Simulation summary

Ta2S5 (Pmmn); PW91; computed band gap: 0.19 eV
rucklidgeite (PbBi2Te4); BLYP; computed band gap: 0.52 eV [measured: band gap = 0.23 eV (an indirect gap, at 17 K, by angle-resolved photoemission, on a single crystal)]
InGa2Sb3 (Imm2), (010) face, 13.5 Å thick; DFT (PBE); computed band gap: 0.47 eV
anti-K2NiF4-type Ca4P2O, (100) face, 6.7 Å thick; HSE06 hybrid DFT (remark: doubtful: the step to a band edge, which was taken from another method's bands, may not hold here); computed band gap: 0.19 eV
rubidium germanium chloride (P21/m), (100) face, 10.9 Å thick; DFT (PBEsol); computed band gap: 3.70 eV [measured: bulk RbGeCl3 (P21/m): optical gap = 3.9 eV (powder, UV-visible absorption edge)]
CaFe2P2, slab cut parallel to the (101) plane, slab thickness of about 7 Å; DFT (PBE) (remark: doubtful); computed band gap: 0.00 eV
Sn2SSe (R-3m), (11-20) face, 8.4 Å thick; HSEsol; computed band gap: 1.40 eV
Sc2AlN3 (I4/mmm); DFT-LDA (remark: doubtful: the gap is so narrow that the bands may be crossed or inverted); computed band gap: 0.05 eV
α-quartz SiO2 (P3121), (0001) surface, 5.5 Å film; PW91; computed band gap: 3.45 eV [measured: bulk SiO2 (hexagonal, P3121): band gap = 8.9 eV (direct)]
CoPt2Ni2 (Imm2), (010) face, 7.2 Å thick; DFT (PBEsol); computed band gap: 0.00 eV
Pd2BiSb (P-6m2), (11-20) face, 8.4 Å thick; DFT (PBE); computed band gap: 0.00 eV
GaVC2 (R3m), (11-20) face, 6.6 Å thick; DFT-LDA; computed band gap: 0.41 eV